Calculated properties

CoNi4Ru3 [P4/mmm, No. 123], on the lattice of CoPt3Ni4
functional: DFT (r2SCAN)
remark: doubtful; without LO-TO splitting
ω_max(Γ): 239 cm-1

GeTe2 [Fdd2], -1.5% biaxial strain in the (001) plane
functional: DFT (PBEsol)
remark: without LO-TO splitting
ω_max(Γ): 254 cm-1

TiNbWAl [I4/mmm]
functional: hybrid DFT (HSE06)
volume per atom: 16.4 Å^3/atom

GaSiTi [Cmcm, No. 63]
functional: hybrid DFT (HSE06)
elastic Debye temperature θ_D: 563.9 K

Al3In2Sb5 [I-4m2, No. 119]
functional: PET-OMAD-S (machine-learned potential)
bulk modulus B: 45 GPa

TaNbF8 [Cmmm]
functional: r2SCAN+D3(BJ)
E_form: -3.18 eV per atom

Ir3Nb [P6_3/mmc, No. 194]
functional: SCAN
volume per atom: 14.3 Å^3/atom
measured: Ir3Nb (Pm-3m): volume 14.72 Å³/atom (diffraction)

Hf2NSc [Cmmm, No. 65]
functional: hybrid DFT (HSE06)
E_form: -0.91 eV per atom

chalcostibite CuS2Sb [Pnma, No. 62]
functional: hybrid DFT (HSE06)
volume per atom: 21.0 Å^3/atom
measured: volume 20.70 Å³/atom (diffraction)

Nb2Zn [P4/nmm, No. 129]
functional: DFT (PBEsol)
remark: without LO-TO splitting
ω_max(Γ): 213 cm-1

BiGa2Sb [P-4m2, No. 115]
functional: DFT (PBEsol)
bulk modulus B: 46 GPa

CdMgS3Sn [P3m1, No. 156], +1% biaxial strain in the (11-20) plane, other dimensions held
functional: PET-OMat-S (machine-learned potential)
lowest optical phonon frequency at Γ (imaginary shown as negative): 53.09 cm-1

Nb4AsP3 [C2], -0.75% biaxial strain in the (001) plane
functional: HSE12s
computed E_gap: 0.00 eV

PdAu [Pmma]
functional: PET-OMAD-S (machine-learned potential)
remark: without LO-TO splitting
ω_max(Γ): 200 cm-1

OSe2 [C2, No. 5]
functional: HSE06+D3
remark: without LO-TO splitting
ω_max(Γ): 535 cm-1

Ga2S2Te [I4_1md, No. 109]
functional: hybrid DFT (HSE06)
computed E_gap: 3.05 eV